Calculated properties

HfSiC2 in P3m1; HSE06@PBE; theoretical band gap 1.94 eV
Fe in Fm-3m; GGA-PBEsol; volume 9.9 Å³/atom [observed: volume 11.58 Å³/atom (diffraction)]
TiRu2Al in Fm-3m, on the lattice of TiNi2Al; BLYP; theoretical band gap 0.00 eV
In2Ga2AsSb3 in Pmm2; r²SCAN; density 5.539 g/cm³; mean distance to the nearest neighbour 2.656 Å; lattice constant a 4.394 Å; lattice constant b 4.410 Å; lattice constant c 12.52 Å; mean distance from the Ga site to its 4 nearest neighbours 2.639 Å